DFT results

In the lab, unstrained PbBr2 (Pnma) shows an optical gap of 3.93 eV (8 K, two-photon excitation spectroscopy). At the DFT-HSE06 level, PbBr2 (space group Cmce, No. 64) (+1% (001) biaxial strain, out-of-plane dimension fixed) shows a computed Eg of 3.39 eV.

At the DFT-PBEsol level, Ir3Ge7-type Mo3Sb7 (under uniaxial strain of +1% in the [111] direction) shows a volume per atom of 21.8 A^3/atom.